DFT results

| crystal | symmetry | method | isotropic shear modulus [GPa] | isotropic Young's modulus [GPa] | isotropic Poisson's ratio | elastic constant C11 [GPa] | elastic constant C12 [GPa] | elastic constant C13 [GPa] | expt. |
|---|---|---|---|---|---|---|---|---|---|
| rock-salt CaSe | - | r²SCAN+rVV10 | 37.3 | 90.9 | 0.219 | 123 | 19.2 | 19.2 | - |
| antifluorite Mg2Pb | - | r²SCAN0 | 36.5 | 86.2 | 0.182 | 87.6 | 24.0 | 24.0 | shear modulus 28.3 GPa, Young's modulus 68.2 GPa, Poisson's ratio 0.21, C11 71.7 GPa, C12 22.1 GPa |
| Li2GeO3 | Cmc2_1 | optB88-vdW | 42.6 | 107 | 0.258 | 131 | 46.9 | 47.2 | - |
| triclinic CuWO4 | P-1 | r²SCAN+U | 58.3 | 151 | 0.298 | 199 | 112 | 110 | - |
| stolzite (PbWO4) | - | vdW-DF2 | 24.6 | 65.7 | 0.333 | 99.4 | 58.3 | 48.0 | - |
| layered perovskite Sr2RuO4 | I4/mmm | optB86b-vdW | 66.3 | 173 | 0.303 | 248 | 143 | 73.3 | shear modulus 66.8 GPa (a Voigt average, at room temperature, from the elastic constants, on a single crystal), C11 232 GPa (single crystal, 300 K, resonant ultrasound spectroscopy), C12 106 GPa (single crystal, 300 K, resonant ultrasound spectroscopy), C13 85 GPa (tetragonal layered perovskite, single crystal, 4 K, resonant ultrasound spectroscopy) |
| HoVO4 | I4_1/amd | revPBE | 48.7 | 129 | 0.322 | 213 | 41.3 | 79.5 | C11 246.4 GPa |
| tetragonal MgF2 | - | revPBE+D3 | 49.4 | 126 | 0.274 | 126 | 84.8 | 57.0 | shear modulus 53.9 GPa, Young's modulus 142 GPa (293 K), Poisson's ratio 0.28 (298 K), C11 140.8 GPa (single crystal, 300 K), C12 90 GPa (298 K, ultrasonic pulse superposition), C13 62.9 GPa (sellaite, single crystal) |
| Zr3Al | Pm-3m | optB88-vdW | 54.6 | 139 | 0.273 | 150 | 78.0 | 78.0 | Young's modulus 135 GPa (L1_2) |
| Cr3Si-type Mo3Si | - | DFT-PBE | 129 | 330 | 0.279 | 466 | 141 | 141 | Young's modulus 304.11 GPa, C11 505 GPa (single crystal, nanoindentation) |
| NaCl-type YbTe | - | RPBE | 24.4 | 58.5 | 0.199 | 82.4 | 7.4 | 7.4 | - |
| chalcopyrite CdGeAs2 | - | optB86b-vdW | 27.1 | 70.1 | 0.294 | 83.3 | 43.8 | 45.5 | shear modulus 28 GPa, Young's modulus 74 GPa, Poisson's ratio 0.32, C11 94.5 GPa (chalcopyrite, single crystal, 290 K, ultrasonic wave velocity), C12 60.5 GPa (single crystal), C13 59.6 GPa (single crystal) |